Calculated properties

r²SCAN+rVV10 run on V2O5 in P21/m finished: shear modulus G = 28 GPa, E-modulus = 71 GPa
r²SCAN run on KGa3O5 in Pna21 finished: shear modulus G = 33 GPa, E-modulus = 85 GPa
r²SCAN+rVV10 run on tetragonal Sc₄SnSe₃ in No. 139 finished: shear modulus G = 50 GPa, E-modulus = 126 GPa
r²SCAN run on trigonal MgHfAs₂ in No. 156 finished: shear modulus G = 20 GPa, E-modulus = 55 GPa
r²SCAN run on tetragonal Ru₃IrGa₃Si₂ in No. 107 finished: shear modulus G = 67 GPa, E-modulus = 182 GPa
r²SCAN+U run on tetragonal spinel ferrous chromite finished: shear modulus G = 71 GPa, E-modulus = 190 GPa; vs measured: FeCr2O4 (chromite, spinel, Fd-3m): shear modulus 104.9 GPa (single crystal, 298 K)
r²SCAN+rVV10 run on HfGeTe in P4/nmm finished: shear modulus G = 65 GPa, E-modulus = 161 GPa
r²SCAN run on tetragonal ScVGe in No. 129 finished: shear modulus G = 51 GPa, E-modulus = 135 GPa
r²SCAN run on VPd3 in Pm-3m finished: shear modulus G = 87 GPa, E-modulus = 227 GPa; vs measured: VPd3 (I4/mmm): shear modulus 75.5 GPa (ultrasonic sound velocities at 10 MHz)
r²SCAN+U+rVV10 run on tetragonal VWO₅ in No. 85 finished: shear modulus G = 36 GPa, E-modulus = 81 GPa
r²SCAN run on hexagonal Ta₄Fe₃ in No. 191 finished: shear modulus G = 106 GPa, E-modulus = 270 GPa
r²SCAN+rVV10 run on triclinic GdFeSb₁₇As₅S₃₆ in No. 1 finished: shear modulus G = 15 GPa, E-modulus = 37 GPa
r²SCAN run on cubic Co₂ZrIn in No. 225 finished: shear modulus G = 87 GPa, E-modulus = 215 GPa
r²SCAN run on orthorhombic Li₂Ca₄SiTe₃ in No. 59 finished: shear modulus G = 27 GPa, E-modulus = 65 GPa
r²SCAN run on Ni9Sb8 in P-6m2 finished: shear modulus G = 58 GPa, E-modulus = 150 GPa
r²SCAN run on half-Heusler zirconium nickel stannide in No. 216 finished: shear modulus G = 81 GPa, E-modulus = 202 GPa; vs measured: shear modulus 75.1 GPa (half-Heusler, isotropic polycrystal, printed as c44, RUS), Young's modulus 241.1 GPa (half-Heusler, polycrystal, nanoindentation)
r²SCAN run on cubic VMnCo₂ in No. 225 finished: shear modulus G = 106 GPa, E-modulus = 268 GPa
r²SCAN run on tetragonal Sc₂IF₅ in No. 123 finished: shear modulus G = 35 GPa, E-modulus = 91 GPa
r²SCAN run on orthorhombic NbGaAl in No. 44 finished: shear modulus G = 27.7 GPa, E-modulus = 77.7 GPa
r²SCAN+rVV10 run on orthorhombic ordered In₀.₁₂₅Al₀.₈₇₅Sb in No. 31 finished: shear modulus G = 31 GPa, E-modulus = 78 GPa
r²SCAN+rVV10 run on cubic NiPtAl₂ in No. 225 finished: shear modulus G = 56 GPa, E-modulus = 154 GPa
r²SCAN run on TiRe2B4 in Immm finished: shear modulus G = 197 GPa, E-modulus = 492 GPa
r²SCAN+rVV10 run on Li2CaMg2GeTe2 in R-3m finished: shear modulus G = 31 GPa, E-modulus = 74 GPa
r²SCAN run on Ca2MoTeO8 in P2 finished: shear modulus G = 39 GPa, E-modulus = 104 GPa